Calculated properties

crystal  space group  system  measured  method  result
Al1 Cu1 O6 Sn2  R3  at 16 GPa  -  DFT-r2SCAN  unit cell dimension a 5.159 Å; lattice constant c 13.11 Å; density 6.988 g/cm3; ⟨d$_{NN}$⟩ 1.920 Å; distance from oxygen to the closest atom in its first coordination shell 1.858 Å; distance from O to its farthest first-shell neighbor 2.118 Å
Fe1 Pb1  Cmmm  -  -  DFT-r2SCAN  unit cell dimension a 5.491 Å; length of lattice vector b 9.520 Å; lattice constant c 4.721 Å; density 10.62 g/cm3; ⟨d$_{NN}$⟩ 2.778 Å; average distance d$_{avg}$ from Pb to the 6 nearest atoms 2.811 Å
ZrGaAl2  I4/mmm  at 10 GPa  -  DFT-r2SCAN  unit cell dimension a 3.819 Å; lattice constant c 8.861 Å; density 5.524 g/cm3; ⟨d$_{NN}$⟩ 2.700 Å; distance from gallium to the closest atom in its first coordination shell 2.700 Å; distance from Ga to its farthest first-shell neighbor 2.925 Å
Ba2P  I4/mmm  -  -  DFT-r2SCAN  unit cell dimension a 4.934 Å; lattice constant c 17.67 Å; density 4.718 g/cm3; ⟨d$_{NN}$⟩ 3.286 Å; average distance d$_{avg}$ from P to the 9 nearest atoms 3.475 Å
rock-salt SnSe  -  -  a = 6.02 Å (halite, 298 K); SnSe (Pnma): density 6.18 g/cm³ (theoretical (fully dense) density)  DFT-PBEsol  unit cell dimension a 5.945 Å; density 6.248 g/cm3; ⟨d$_{NN}$⟩ 2.973 Å; distance from selenium to the closest atom in its first coordination shell 2.973 Å; distance from Se to its farthest first-shell neighbor 2.973 Å
B2 RuSi  -  -  a = 2.9 Å (α, CsCl type), density 8.5 g/cm³ (β, B2)  DFT-r2SCAN  unit cell dimension a 2.913 Å; density 8.676 g/cm3; ⟨d$_{NN}$⟩ 2.523 Å; distance from ruthenium to the closest atom in its first coordination shell 2.523 Å; distance from Ru to its farthest first-shell neighbor 2.523 Å
Mo3 Se7 Ta1 Te1  P3m1  at 4.5 GPa  -  r2SCAN+D3(BJ)  unit cell dimension a 3.319 Å; lattice constant c 24.95 Å; density 8.018 g/cm3; ⟨d$_{NN}$⟩ 2.539 Å; distance from selenium to the closest atom in its first coordination shell 2.503 Å; distance from Se to its farthest first-shell neighbor 2.555 Å
TaCo2Cu  Immm  -  -  DFT-PBEsol  unit cell dimension a 4.069 Å; length of lattice vector b 4.073 Å; lattice constant c 5.801 Å; density 12.52 g/cm3; ⟨d$_{NN}$⟩ 2.499 Å; average distance d$_{avg}$ from Ta to the 8 nearest atoms 2.499 Å
Co1 Zn5  R32  -  -  DFT-r2SCAN  unit cell dimension a 4.577 Å; lattice constant c 12.79 Å; density 8.286 g/cm3; ⟨d$_{NN}$⟩ 2.595 Å
Al4N3P  P-43m  at 8 GPa  -  DFT-r2SCAN  unit cell dimension a 4.581 Å; density 3.125 g/cm3; ⟨d$_{NN}$⟩ 1.960 Å; distance from aluminum to the closest atom in its first coordination shell 1.931 Å; distance from Al to its farthest first-shell neighbor 2.165 Å; volumetric change -4.387 %
Al1 In4 Sb5  R3m  -  -  DFT-PBEsol  unit cell dimension a 4.559 Å; lattice constant c 55.81 Å; density 5.430 g/cm3; ⟨d$_{NN}$⟩ 2.771 Å
Mg2HgZnS4  I-42m  -  -  DFT-r2SCAN  unit cell dimension a 5.691 Å; lattice constant c 11.15 Å; density 4.071 g/cm3; ⟨d$_{NN}$⟩ 2.396 Å; average distance d$_{avg}$ from S to the 4 nearest atoms 2.451 Å
Ag2 Hg1 Si1 Te4  Pmn2$_1$  -  -  DFT-PBEsol  unit cell dimension a 8.768 Å; length of lattice vector b 7.630 Å; lattice constant c 7.297 Å; density 6.496 g/cm3; ⟨d$_{NN}$⟩ 2.613 Å; average distance d$_{avg}$ from Te to the 4 nearest atoms 2.713 Å
O6 Pd1 Pt2 Sr1  Cmmm  +3% biaxial strain in the (100) plane  -  DFT-r2SCAN  unit cell dimension a 7.180 Å; length of lattice vector b 10.72 Å; lattice constant c 3.316 Å; density 8.850 g/cm3; ⟨d$_{NN}$⟩ 2.069 Å; distance from palladium to the closest atom in its first coordination shell 2.048 Å
w-BN  P63mc  -  a = 2.55 Å (wurtzite, 300 K), density 3.48 g/cm³ (wurtzite, 300 K)  DFT-r2SCAN  unit cell dimension a 2.544 Å; lattice constant c 4.208 Å; density 3.495 g/cm3; ⟨d$_{NN}$⟩ 1.561 Å; distance from nitrogen to the closest atom in its first coordination shell 1.561 Å; distance from N to its farthest first-shell neighbor 1.576 Å
Au1 Mg3 Pt2  P4/mmm  -  -  DFT-r2SCAN  unit cell dimension a 3.026 Å; lattice constant c 10.56 Å; density 11.34 g/cm3; ⟨d$_{NN}$⟩ 2.745 Å; distance from platinum to the closest atom in its first coordination shell 2.719 Å; distance from Pt to its farthest first-shell neighbor 3.026 Å
wurtzite AlAs  P63mc  -3.6% uniaxial strain along [0001]  unstrained AlAs (cubic, F-43m): density 3.76 g/cm³ (300 K)  DFT-r2SCAN  unit cell dimension a 4.033 Å; lattice constant c 6.349 Å; density 3.783 g/cm3; ⟨d$_{NN}$⟩ 2.422 Å; distance from arsenic to the closest atom in its first coordination shell 2.422 Å; distance from As to its farthest first-shell neighbor 2.447 Å
LaNi2P2  I4/mmm  at 5 GPa  LaNi2P2 (I4/mmm) at ambient pressure: a = 4.007, c = 9.632 Å (diffraction)  DFT-r2SCAN  unit cell dimension a 3.959 Å; lattice constant c 9.472 Å; density 7.118 g/cm3; ⟨d$_{NN}$⟩ 2.434 Å; distance from nickel to the closest atom in its first coordination shell 2.277 Å; distance from Ni to its farthest first-shell neighbor 2.277 Å
K2 Pb1 Se1 Te1  P2$_1$/m  -  -  DFT-r2SCAN  unit cell dimension a 9.396 Å; length of lattice vector b 4.578 Å; lattice constant c 9.853 Å; density 3.952 g/cm3; ⟨d$_{NN}$⟩ 2.991 Å; β (conventional cell) 102.7 °
HgAsP  Cm  -  -  rVV10  unit cell dimension a 6.047 Å; length of lattice vector b 3.491 Å; lattice constant c 7.687 Å; density 6.500 g/cm3; ⟨d$_{NN}$⟩ 2.773 Å; average distance d$_{avg}$ from As to the 3 nearest atoms 2.414 Å
MnCo4Al2In  Pmmm  -  -  DFT-PBEsol  unit cell dimension a 2.911 Å; length of lattice vector b 4.087 Å; lattice constant c 8.134 Å; density 7.883 g/cm3; ⟨d$_{NN}$⟩ 2.434 Å
Cu2 O2 Sr1  I4$_1$/amd  -  a = 5.48 Å (single crystal, X-ray diffraction), density 5.54 g/cm³ (single crystal, X-ray density, X-ray diffraction)  DFT-r2SCAN  unit cell dimension a 5.459 Å; lattice constant c 9.795 Å; density 5.614 g/cm3; ⟨d$_{NN}$⟩ 1.956 Å; distance from strontium to the closest atom in its first coordination shell 2.450 Å; distance from Sr to its farthest first-shell neighbor 2.729 Å
gamma TiAl  -  -2% uniaxial strain along [001]  TiAl (tetragonal P4/mmm): a = 2.831, c = 4.067 Å (phase in multiphase Ta-doped Ti-Al alloy, XRD Rietveld refinement); unstrained TiAl (γ, P4/mmm): density 3.7 g/cm³  DFT-r2SCAN  unit cell dimension a 2.833 Å; lattice constant c 3.973 Å; density 3.898 g/cm3; ⟨d$_{NN}$⟩ 2.821 Å; distance from aluminum to the closest atom in its first coordination shell 2.821 Å; distance from Al to its farthest first-shell neighbor 2.833 Å
Cd1 Mg1 S2  Pmn2$_1$  -2.4% uniaxial strain along [001]  -  DFT-r2SCAN  unit cell dimension a 4.122 Å; length of lattice vector b 8.235 Å; lattice constant c 5.626 Å; density 3.492 g/cm3; ⟨d$_{NN}$⟩ 2.468 Å; distance from sulfur to the closest atom in its first coordination shell 2.442 Å